Compound; Symmetry; Case; Method; Remark; Result; experiment
CdHgZnTe3; Cm; -; PBE; -; lowest Γ-point phonon frequency excluding acoustic modes (imaginary reported as negative) 27.47 cm^-1; -
Y4SO5; P21212, No. 18; -; MACE-MPA-0 (machine-learned potential); -; atomic volume 16.2 Å³/atom; -
BaPb3; R-3m, No. 166; (0001) surface plane, 14.2 Å film; PBE+D3(BJ); doubtful: it includes the strain energy of another functional's geometry; γ_surf 0.61 J m-2; -
orthorhombic zinc germanium dinitride; Pna21, No. 33; (100) surface plane, 5.5 Å film; HSE06@PBE; -; computed direct gap E_g,dir 2.687 eV; bulk ZnGeN2 (beta-NaFeO2-type orthorhombic, Pna21): band gap = 3.4 eV (powder, UV-vis diffuse reflectance)
epsilon-tantalum mononitride; P-62m, No. 189; (10-10) surface plane, 6.0 Å film; r2SCAN; -; DOS within ~0.2 eV of E_F 0.378 states/eV per atom; -
PbSnSeTe; R3m, No. 160; substitutional Sb on the Te site (Sb_Te), 1 in 7; PBEsol; doubtful: the cells may differ in a second way, such as a distortion that only some of them made, so their differences needn't come from the stated change; "unit cell dimension c 21.48 Å; ΔV_atom/V_atom -1.178 %"; -
Li2Sn5; P4/mbm, No. 127; (100) surface plane, 10.2 Å film; PBEsol; -; γ_surf 0.58 J m-2; -
HfSiO4; Cmmm; neutral Si vacancy, 24-atom cell; PBE+rVV10L; -; "computed maximum gap around the Fermi energy 2.558 eV; computed E_gap (HOMO-LUMO) 0.000 eV"; undoped HfSiO4 (amorphous): band gap = 6.0 eV
galaxite (manganese aluminum oxide); -; neutral Mn vacancy (V_Mn), 56-atom cell; PW91+U; doubtful: the moment doesn't fit the electron count, so bands are partly filled on this k-mesh; "net spin magnetic moment per cell 5.407 μB; max. atomic spin moment m_s 4.485 μB"; -
ScInN2; C2/m, No. 12; -; PBEsol; -; atomic volume 11.9 Å³/atom; -
keatite (SiO2); P43212; (001) surface, 9.1 Å film; PBEsol; -; computed direct gap E_g,dir 3.111 eV; bulk SiO2 (P42/mnm): optical gap = 8.75 eV (single crystal, 290 K, optical absorption threshold)
Cu2NF; P-4m2, No. 115; neutral N vacancy (V_N), 32-atom cell, from the pure elements; PBE; -; E_f -1.56 eV; -
C15 ScAl2; Fd-3m; neutral Al-on-Sc antisite, 24-atom cell; r2SCAN; -; DOS within ~0.4 eV of E_F 0.472 states/eV per atom; -
Pt3PdGe2Si2; Pm, No. 6; neutral Ge-on-Pd antisite (Ge_Pd), 32-atom cell; r2SCAN; -; DOS within ~0.4 eV of E_F 0.286 states/eV per atom; -
gallium(III) phosphide (GaP); P3m1, No. 156; substitutional Ru on the Ga site (Ru_Ga), 1 in 18; PET-OMat-S (machine-learned potential); -; substitutional energy 1.97 eV; -
wurtzite ZnS; P63mc; (11-20) surface, 3.8 Å film; PBE+D3; -; computed band gap E_g 3.41 eV; bulk ZnS (2H, P63mc): band gap = 3.91 eV (2 K, gap at Gamma)
CaZrO3; P3m1; (11-20) surface, 3.5 Å film; PBEsol; -; electron affinity (EA) 1.80 eV; -
TaZrS4; P2/m; sheet, 1 layer; r2SCAN+rVV10; -; DOS within ~0.2 eV of E_F 0.360 states/eV per atom; -
In2GeSiO7; Cm, No. 8; -; PBEsol; -; bulk modulus B_0 132 GPa; -
Pb4S2SeTe; R3m, No. 160; neutral S-on-Se antisite (S_Se), under -2% of biaxial strain in the (0001) plane, 32-atom cell, from the pure elements; PBE; -; E_f 0.03 eV; -
Ru2Pt; R32; neutral Pt vacancy, 24-atom cell; r2SCAN; -; "average outward displacement of the defect's nearest neighbors -0.053 Å; greatest distance moved by any host atom 0.116 Å"; -
wurtzite indium(III) antimonide; P63mc, No. 186; (10-10) surface plane, 4.0 Å film; SevenNet-0 (machine-learned potential); -; γ_surf 0.28 J m-2; -
HfCoSi; F-43m, No. 216; -; PBE; -; bulk modulus B_0 158 GPa; -
ScAgP2S6; P-31c, No. 163; nanosheet, 1 layer; r2SCAN; -; electron affinity (EA) 4.08 eV; -
hafnium titanate (HfTiO4); C2/m, No. 12; (110) surface plane, 3.6 Å film; PBE+U; doubtful: it includes the strain energy of another functional's geometry; γ_surf 0.63 J m-2; -
CdHgZn2S4; P3m1, No. 156; (11-20) surface plane, 8.0 Å film; HSE06@PBE; -; computed direct gap E_g,dir 2.559 eV; -
WC-type NbN; P-6m2; (11-20) surface, 8.8 Å film; BLYP; -; workfunction 3.83 eV; NbN (phase not stated): work function = 3.92 eV
TaNbAsP; Imm2; (010) surface, 3.4 Å film; PBEsol; -; γ_surf 2.11 J m-2; -
Zr5CN4; C2/m; (100) surface, 4.7 Å film; r2SCAN; -; workfunction 4.02 eV; -
InGaAl2S6; Cm, No. 8; -; HSE06@PBE; -; computed band gap E_g 2.46 eV; -
Ga4Sb3P; P-43m; -; r2SCAN; -; unit cell dimension a 5.962 Å; -
MgS; P63mc; Ag substituting for Mg (site 1 of 2), 1 in 16; r2SCAN+rVV10; -; "net spin magnetic moment per cell 1 μB; max. atomic spin moment m_s 0.215 μB"; -